First-principles data

Compound, Space group, observed, Method, Remark, Calculated band gap [eV]
Ca3BaTe2Se2, "P4/nmm, No. 129", -, r²SCAN+rVV10, -, 1.48
Nb4O11, "P1, No. 1", -, DD-r²SCANH with spin-orbit coupling, -, 3.92
Tc2ThB2, "Fddd, No. 70", -, r²SCAN, -, 0.00
Nd2GeO5, P21/c, -, r²SCAN, 4f levels left out, 4.64
BaMn2As2, I4/mmm, "band gap = 0.86 eV (single crystal, infrared transmission)", r²SCAN+rVV10, -, 0.51
Li2PaI6, Pnma, -, HSE, -, 3.23
CdMgCaTe3, "Cc, No. 9", -, HSE, -, 2.90
Sn2Th2Sr3As6, "R-3m, No. 166", -, HSE, -, 0.12
RuNbSb half-Heusler, -, -, HSE, -, 1.02
WTi3N6, "Ia-3, No. 206", -, HSE, -, 1.55
Mg2Be3(PO4)3(OH), Ccc2, -, r²SCAN, -, 5.88
AuPt7Sb16, "R-3, No. 148", -, r²SCAN+rVV10, -, 0.00
Mg6PdTe35O78, P1, -, HSE, -, 1.95
Al2Ru3Mg2, "I4/mmm, No. 139", -, r²SCAN, -, 0.00
Al2OsRu2Ti, "P4/mmm, No. 123", -, r²SCAN, -, 0.00
Al12C3N8, "R3m, No. 160", -, HSE, -, 0.89
ordered In0.5Al0.5N, "Pna2_1, No. 33", "In0.5Al0.5N (alloy, wurtzite, P63mc): optical gap = 2.56 eV (film, sputtered on sapphire, degenerate n-type 10^20-10^21 cm-3, Burstein-Moss shifted)", r²SCAN+rVV10, -, 2.06
HgAgLaCaO4, "P2/m, No. 10", -, r²SCAN, -, 2.59
Ba3O8, "P2_1/m, No. 11", -, r²SCAN, -, 0.76
Hf2PbO5, "P2_1/c, No. 14", -, r²SCAN, -, 3.20
TaCs4AsS3, "P1, No. 1", -, HSE06+D3, -, 2.72
Ra2P2S6, "P31m, No. 157", -, r²SCAN+rVV10, -, 2.54
Ir8Sc7Na15O30, "C2/m, No. 12", -, HSE, -, 3.55
Ti18O17N13, "Amm2, No. 38", -, r²SCAN, -, 0.00